DFT results

As measured, Y3Ga5O12 (Ia-3d) has a volume of 11.55 Å³/atom (diffraction).
Task: estimate the r2SCAN0 result for Y3Ga5O12 (yttrium gallium garnet) in Ia-3d.
Answer: average volume per atom 11.4 Å³/atom

In experiments on CaCO3 (R-3c), the bulk modulus is 70 GPa (calcite, from single-crystal elastic constants).
Task: estimate the optB86b-vdW result for calcite (calcium carbonate).
Answer: bulk modulus B_0 81 GPa

Task: estimate the r2SCAN result for the thallium mercury sulfide Tl2Hg3S4 in C2/c.
Answer: length of lattice vector a 11.787 angstrom, lattice parameter b 6.736 angstrom, cell length c 13.343 angstrom and lattice parameter β 113.96 degrees

Measurements on Sr5Nb4O15 (P-3c1) find an optical gap of 4.04 eV (at an unstated temperature, from the onset of diffuse reflectance, on a powder).
Task: estimate the r2SCANh result for the strontium niobium oxide Sr5Nb4O15 in P-3c1.
Answer: calculated E_g 4.26 eV

In experiments on MnI2 (P-3m1), the formation enthalpy is -242.8 kJ/mol (298 K).
Task: estimate the r2SCAN, corrected for spin-orbit coupling result for MnI2 in P-3m1.
Answer: E_f -0.81 eV atom⁻¹

Q: What does r2SCAN0 give for the potassium silver vanadium sulfide K2AgVS4 in Fddd?
A: The calculated E_g^dir is 3.39 eV.

Q: What does rVV10 give for the cesium cerium cadmium selenide CsCeCdSe3 in Cmcm?
A: The E_f is -1.36 eV atom⁻¹.

Measurements on Nb5Ga3 (I4/mcm) find a volume of 16.78 Å³/atom (diffraction).
Task: estimate the PBE0 result for Nb5Ga3 intermetallic in I4/mcm.
Answer: average volume per atom 16.7 Å³/atom

Task: estimate the LAK result for GdNO5H2 in P21.
Answer: length of lattice vector a 6.333 angstrom, lattice parameter b 3.757 angstrom, cell length c 7.710 angstrom and lattice parameter β 97.30 degrees

Measurements on RhAs3 (Im-3) find a volume of 18.86 Å³/atom (diffraction).
Q: What does MS2 give for skutterudite rhodium triarsenide?
A: The average volume per atom is 18.8 Å³/atom.

In experiments on GaMo3 (Pm-3n), the formation enthalpy is -0.172 eV/atom (powder, high-temperature direct synthesis calorimetry).
Q: What does r2SCAN+rVV10 give for A15 GaMo3?
A: The E_f is -0.20 eV atom⁻¹.

When OsS2 (Pa-3) is measured, the formation enthalpy is -147.7 kJ/mol (cubic, 298 K).
Q: What does PBEsol give for pyrite-type osmium disulfide in Pa-3?
A: The E_f is -0.51 eV atom⁻¹.

Q: What does HSE06+D3 give for ZnSc2S4 in Fd-3m?
A: The E_f is -1.87 eV atom⁻¹.

Experimentally, Sr3Ga3TaSi2O14 (P321) has a = 8.293, c = 5.077 Å (single crystal, single-crystal X-ray diffraction).
Task: estimate the r2SCANh result for langasite-type STGS.
Answer: length of lattice vector a 8.289 angstrom and cell length c 5.069 angstrom

In experiments on GaP (F-43m), the zone-centre LO phonon is 402 cm⁻¹ (300 K).
Q: What does r2SCANh give for GaP (gallium(III) phosphide)?
A: The highest phonon frequency as q → 0 including the nonanalytic term is 403 cm-1 and the LO phonon frequency at Γ is 403 cm-1.

In experiments on SnO (P4/nmm), the volume is 17.48 Å³/atom (diffraction).
Q: What does r2SCAN+rVV10 give for alpha-SnO in P4/nmm?
A: The average volume per atom is 17.2 Å³/atom.